Calculated properties

- Mg$_{3}$Th$_{4}$Si$_{2}$ (space group Amm2): r²SCAN atomic volume 26.5 Å³/atom
- Ti3Cu2Ag (space group P4/nmm): r²SCAN shear modulus of elasticity 45 GPa, modulus of elasticity 121 GPa
- RhLiP$_{2}$O$_{7}$ (space group P2$_{1}$): r2SCAN+D4 calculated electronic band gap 1.99 eV
- Hf$_{7}$Pt$_{2}$N$_{6}$ (space group P6$_{3}$/mmc): r²SCAN shear modulus of elasticity 106 GPa, modulus of elasticity 273 GPa
- Ti7Pd11In2 (space group P4/mmm): r²SCAN formation energy from the elements -0.58 eV per atom
- TiLiSiO$_{4}$ (space group Cmcm): HSE calculated smallest valence-to-conduction band separation at the same k-point 3.15 eV, ρ$_{calc}$ 3.49 g/cc, energy relative to competing phases 5 meV atom⁻¹
- HfAlLi$_{3}$O$_{5}$ (space group Cm), neutral point defect v$_{O}$, in the oxygen-rich limit: r²SCAN defect formation energy 7.03 eV
- Be$_{4}$Zn$_{2}$SeS$_{5}$ (space group Cm): derived from a search for surface states (r2SCAN+rVV10) (remark: may differ on a face or cut of like energy) surface-to-bulk band gap ratio (semilocal DFT) 99 %
- NaCl-type strontia: GGA-PBEsol bulk modulus K 94 GPa; vs measured: bulk modulus 91.3 GPa (powder)
- Zn$_{2}$MgCl$_{6}$ (space group P$\bar{3}$1m): r2SCAN+rVV10 bulk modulus K 26 GPa
- Mg10(CN2)9Br2 (space group P-3m1): r2SCAN+rVV10 magnetic moment 0.00 μ_B/atom
- HfCo2Ni6Pt19Ag6Au2 (space group P-3m1): r²SCAN formation energy from the elements -0.18 eV per atom